Simulation summary

crystal & space group & system & method & remark & result & observed \\
\hline
Pb₃SnTi₂O₉ & P4mm & - & LAK & doubtful: it relaxed to a cell whose proportions differ from the given one's by over 8% & mean electron mass 0.56 m_e & - \\
Na₂GeO₃ (sodium germanate) & Cmc2₁ & - & DFT (LDA) & - & hole mass (harmonic mean over directions) 3.275 m_e & - \\
FeMoPPb & Pm & - & DFT-PBE & - & net moment 0.2 μB/atom & - \\
L10 NiFe & P4/mmm & +3.6% shear strain between [110] and [001] & WC & - & density of states within about 0.2 eV of the Fermi level 0.651 states/eV per atom; mean Fermi velocity 4.503 10⁵ m/s; spin polarisation near the Fermi level -28.08 %; largest spin moment on one atom 2.516 μB; energy relative to the unstrained cell 6.366 meV/atom; shear stress 5.103 GPa & unstrained NiFe (alloy, Fm-3m): ordered moment 2.6 μB (for Fe, neutron diffuse scattering) \\
1T-TiSe2 & P-3m1 & at 3 GPa & PBE+D3(BJ) & - & volume 19 Å³/atom & TiSe2 (P-3m1) at ambient pressure: volume 21.80 Å³/atom (diffraction) \\
InGa₃Al₂P₆ & P3m1 & - & SCAN & - & hole mass (harmonic mean over directions) 0.354 m_e & - \\
Hg2ZnTe3 & C2 & - & PET-OMat-S (machine-learned potential) & without LO-TO splitting & top optical phonon 182 cm-1 & - \\
Li₄Fe₄As₃Bi & P4mm & -2.4% uniaxial strain along [001], other dimensions held & DFT-PBEsol & - & calculated band gap 0.0 eV & - \\
Fe₄Se₃Te & - & 2D sheet & DFT-PBEsol & doubtful & density of states within about 0.2 eV of the Fermi level 0.744 states/eV per atom & - \\
ZrS₂ (zirconium disulfide) & - & 2D sheet, -0.75% uniaxial strain along a shortest lattice vector & DFT-PBE & without LO-TO splitting & top optical phonon 336 cm-1 & - \\
HfN (hafnium nitride) & P6₃/mmc & +2.4% uniaxial strain along [0001], other dimensions held & DFT-PBEsol & - & mean distance to the nearest neighbour 2.276 Å; shortest distance from N to its first shell of neighbours 2.276 Å; longest distance from N to its first shell of neighbours 2.276 Å & - \\
α-Si3N4 & P31c & -1% biaxial strain in the (0001) plane & DFT-PBEsol & - & hole mass (harmonic mean over directions) 1.443 m_e; energy relative to the unstrained cell 3.261 meV/atom; mean in-plane stress, positive in tension -4.824 GPa & - \\